Simulation summary

Within LAK, Nb1 O4 Ru1 [No. 65] is found to have a total magnetic moment per atom of 0.20 μB/atom.
Within LDA, CoAl2 [P-3m1] (spins ferromagnetic) is found to have a total magnetic moment per atom of 0.07 μB/atom.
Mn2Pt2GaBi [R3m] (spins alternating (10-10) planes) was studied in PBEsol, where its total magnetic moment per atom equals 0.00 μB/atom.
Cd3 Mn1 Te4 [No. 25] (+4.5% equibiaxial strain in (001)) was studied in PBEsol, where its total magnetic moment per atom equals 0.00 μB/atom.
A sheet of HfVSe4 was studied in PBE, where its total magnetic moment per atom equals 0.19 μB/atom.
O4 Ti1 V1 [No. 119] (-2% equibiaxial strain in (110)) was studied in PBE, where its total magnetic moment per atom equals 0.16 μB/atom.
Within PBEsol, Ni (nickel) [No. 225] (AFM stacking of FM (111) layers) is found to have a total magnetic moment per atom of 0.00 μB/atom. When Ni (fcc, Fm-3m) is measured, the saturation moment per atom is 0.616 μB (ground state, T = 0).
Within AM05, LaFeO3 (lanthanum ferrite) [No. 221] (at the lattice parameters of LaAlO3) is found to have a total magnetic moment per atom of 0.51 μB/atom. Measurements on unstrained LaFeO3 (orthorhombic perovskite, Pnma) find a saturation moment per atom of 0.0088 μB (single crystal, in a saturating field, weak ferromagnetic moment of canted antiferromagnet, bulk).
Within LDA, calcite-type manganese carbonate (under +1.5% shear between [0001] and [11-20]) (remark: not the ground state) is found to have a total magnetic moment per atom of 1.00 μB/atom.
Within LDA (VWN), Co1 Pt2 Ru1 Si4 [No. 6] is found to have a total magnetic moment per atom of 0.00 μB/atom.
Ge1 O6 Re1 Sr2 [No. 164] was studied in BLYP (remark: not the ground state), where its total magnetic moment per atom equals 0.27 μB/atom.
LiMnP2O7 [P21] was studied in r2SCAN, where its total magnetic moment per atom equals 0.36 μB/atom.
Within optB88-vdW, GaFeO3 [R32] (+2.4% biaxial strain in the (11-20) plane, other dimensions held) (remark: not the ground state) is found to have a total magnetic moment per atom of 1.00 μB/atom. Experimentally, unstrained GaFeO3 (orthorhombic Pc2_1n, Pna21) has a saturation moment per atom of 0.09 μB (ceramic, 5 K, vibrating sample magnetometry).
Ca1 Cr2 F8 [No. 97] was studied in r2SCAN, where its total magnetic moment per atom equals 0.55 μB/atom.
Within PBE, Cr8 Ga8 Rh7 Sc6 [No. 225] is found to have a total magnetic moment per atom of 0.21 μB/atom.
Within PBE+U, Rb3B2V3O12 [P31m] is found to have a total magnetic moment per atom of 0.00 μB/atom.
Co1 Ni3 [No. 65] was studied in r2SCAN, where its total magnetic moment per atom equals 1.01 μB/atom. As measured, Co1 Ni3 (Fm-3m) has a saturation moment per atom of 0.9 μB (extrapolated to 0 K and infinite field, magnetic induction).
Within PBE, FeCoGa2 [Pmc21] is found to have a total magnetic moment per atom of 0.69 μB/atom.
Within PBE+U, Cr1 F5 Rb1 [No. 1] is found to have a total magnetic moment per atom of 0.00 μB/atom.
Within RPBE, Ag3CdNiSe4 [P-43m] (spins ferromagnetic) is found to have a total magnetic moment per atom of 0.17 μB/atom.
Within r2SCAN, Cl2 F4 K2 Re1 [No. 123] is found to have a total magnetic moment per atom of 0.40 μB/atom.
Mn3 Pt2 Si1 [No. 122] was studied in PBE, where its total magnetic moment per atom equals 0.00 μB/atom.
Cu3 Ni1 Pt1 [No. 160] was studied in r2SCAN, where its total magnetic moment per atom equals 0.15 μB/atom.
Sr2CrVO6 [P4/mmm] (P4/mmm order with 33% unlike pairs) was studied in PBE, where its total magnetic moment per atom equals 0.22 μB/atom.